Computed values

GFN1-xTB (tight binding) predicts that C₄Si₃Ti in P3m1 has a hole effective mass (harmonic mean over directions) of 1.247 m_e.
PET-OMat-S (machine-learned potential) gives Ga₂N₄ScY in P4mm a V/N of 11.8 Å3/atom.
In experiments on unstrained BaS (Fm-3m), the volume is 32.58 Å³/atom (diffraction). PET-OMAD-S (machine-learned potential) predicts that rock-salt barium monosulfide (+2% biaxial strain in the (001) plane) has a V/N of 33.0 Å3/atom.
In experiments on SnSe (Fm-3m), the volume is 27.27 Å³/atom (diffraction). DFT (PBEsol) predicts that NaCl-type stannous selenide has a V/N of 26.2 Å3/atom.
DFT (PBEsol) predicts that AlCo₂Nb in P4/mmm has a frequency of the lowest Γ-point optical mode (negative values denote imaginary frequencies) of 168.0 1/cm, a ρab (phonon-limited, 300 K) of 20.02 uOhm cm, a ρc (phonon-limited, 300 K) of 14.49 uOhm cm, an electron-phonon coupling constant λ of 0.636 and an electronic mean free path at T = 300 K of 7.092 nm.
PET-OMat-S (machine-learned potential) predicts that BCZr₂ in P3̄m1 has a frequency of the lowest Γ-point optical mode (negative values denote imaginary frequencies) of 207.6 1/cm.
PBEsol on HSE06 bands with spin–orbit coupling predicts that barium trisulfide (BaS₃) in P4̄2₁m has a spherically averaged electron mobility μn (300 K) of 27.55 cm2/V·s, an in-plane (basal) electron mobility at 300 K of 34.38 cm2/V·s, a c-axis electron mobility at 300 K of 13.87 cm2/V·s, a μn (∥ strain plane, avg., 300 K) of 24.13 cm2/V·s and an electron mobility μ⊥ (perpendicular to the strained plane, T = 300 K) of 34.38 cm2/V·s.
BLYP gives B2 cobalt monoaluminide in Pm3̄m (+2.25% biaxial strain in the (111) plane, other dimensions held) an in-plane ρλ product of 16.92 10⁻¹⁶ Ω m², a ρλ along the c-axis of 17.41 10⁻¹⁶ Ω m², an elastic strain energy of 14.04 meV/atom and a half-trace of the in-plane stress tensor (compression negative) of 8.033 GPa.